First-principles data

| crystal | space group | case | theory | remark | result | lab value |
|---|---|---|---|---|---|---|
| Hg3Zn3S4Se2 | P3m1 | -0.75% axial strain in the [11-20] direction | Stillinger-Weber (force field) | - | average volume per atom 23.3 Å³/atom | - |
| AsSbSeTe2 | R3m | - | B1WC | doubtful | theoretical minimum vertical band gap 0.468 eV | - |
| Co5Cu2 | Immm | - | EAM (force field) | without LO-TO splitting | top zone-centre optical mode 301 cm-1 | - |
| C6H4FNO2 | P1 | under an applied pressure of 2 GPa | r²SCAN+D3(BJ) | - | unit cell dimension a 3.480 Å; lattice parameter b 6.402 Å; cell parameter along the c axis 6.281 Å; crystallographic density Dx 1.908 g/cm3; mean distance to the closest neighbouring atom 1.174 Å; average distance from the F site to the atoms in its nearest-neighbour shell 1.330 Å | - |
| rhombohedral tetraaluminium tricarbide | - | - | DFT (LDA) | - | directionally averaged hole effective mass (harmonic mean) 0.772 m_e | - |
| MnFe2PdNi2 | Pmmm | under an applied pressure of 4.5 GPa | DFT-PBEsol | - | maximum first-shell bond length around palladium 2.583 Å; relative volume change -2.245 % | - |
| Rb2SnPbAsBi | P3m1 | ordered P3m1 structure with 50% unlike-atom pairs | DFT-r2SCAN | - | average volume per atom 38.3 Å³/atom | - |
| α-germanium(II) sulfide | - | shear strain of +5.4% between the [010] and [001] directions | rev-vdW-DF2 | - | directionally averaged hole effective mass (harmonic mean) 0.397 m_e; optical transition energy (median) 3.642 eV; energy relative to the unstrained structure 8.382 meV/atom; shear stress 2.368 GPa | unstrained GeS (orthorhombic layered, Pnma): hole mass = 2.44 m_e (along c, 77 K, ARPES) |
| Fe4CoRh | F-43m | - | DFT (LDA) | - | density of states within about 0.2 eV of the Fermi energy 1.444 states/eV per atom; spin polarization near EF 4.52 %; maximum site-projected spin moment 1.933 μ_B | - |
| TaAsP | P2/c | -0.8% axial strain in the [010] direction | DFT-r2SCAN | - | unit cell dimension a 7.671 Å; lattice parameter b 6.672 Å; cell parameter along the c axis 9.125 Å; crystallographic density Dx 9.380 g/cm3; mean distance to the closest neighbouring atom 2.515 Å; shortest P–X distance (X in the first shell) 2.247 Å | - |
| Ge2Si7C | Imm2 | - | vdW-DF2 | doubtful: it includes the strain energy of another functional's geometry | E_f 0.25 eV atom⁻¹ | - |
| TiW2Mn | P4/nmm | +1.2% biaxial strain parallel to (001) | PBEsol+DMFT | - | max. long-lived d moment (PM state) 0.202 μ_B; largest instantaneous d-shell magnetic moment 1.938 μ_B; quasiparticle mass enhancement 1/Z 1.164 | - |